Calculated properties

Pd2Bi (Cmc21) by HSEsol → DOS near E$_{F}$ (about ±0.4 eV) 0.251 states/eV per atom
ZnN$_{6}$ (#5), pressure: 4 GPa by vdW-DF2 → strong-absorption onset (α = 10 μm⁻¹) 3.567 eV, reflectance at 589 nm 15.84 %, real part of the complex refractive index at 589 nm 2.322, 589 nm extinction coefficient 0.000, real part of the complex refractive index at 193 nm 0.758, 193 nm extinction coefficient 1.853
SrMg2Au2Al2 (R-3m) by DFT (PBEsol) → cell volume per atom 22 Å3/atom
MgZnGa$_{2}$Al$_{2}$O$_{8}$ (#44), ε$_{biax}$ = -1.5% in the (001) plane, all other strains zero by PBE0 → strong-absorption onset (α = 10 μm⁻¹) 7.173 eV, reflectance at 589 nm 6.863 %, real part of the complex refractive index at 589 nm 1.710, 589 nm extinction coefficient 0.000, real part of the complex refractive index at 193 nm 1.961, 193 nm extinction coefficient 0.017
Ge$_{2}$H$_{6}$O$_{2}$Se (#63) by r²SCAN+D3(BJ) → calculated min. direct gap 2.955 eV
Cu4FeAl5 (P4/mmm) by WC → reflectance at 589 nm 69.54 %, real part of the complex refractive index at 589 nm 2.898, 589 nm extinction coefficient 4.782, real part of the complex refractive index at 193 nm 1.079, 193 nm extinction coefficient 2.209
Au$_{2}$InPd$_{7}$Sn$_{2}$ (#8), pressure: 5 GPa by DFT (PBEsol) → DOS near E$_{F}$ (about ±0.4 eV) 0.416 states/eV per atom
Nb$_{3}$Sb (#223) by r2SCAN meta-GGA → cell volume per atom 18 Å3/atom [experiment: volume 18.19 Å³/atom (diffraction)]
BaLiPt (#129) by PET-MAD-S 1.6 (machine-learned potential) → B$_{0}$ 37 GPa
RuNiPt$_{6}$ (#139) by MACE-MPA-0 (machine-learned potential) → B$_{0}$ 263 GPa
ScGaN$_{2}$ (#166) by DFT (PBEsol) → softest optical mode frequency at q = 0 (negative if unstable) 134.9 cm-1
Mg$_{3}$LuSc$_{2}$N$_{3}$O$_{3}$ (#12) by HISS → calculated min. direct gap 2.554 eV, directionally averaged hole effective mass (harmonic mean) 0.361 m0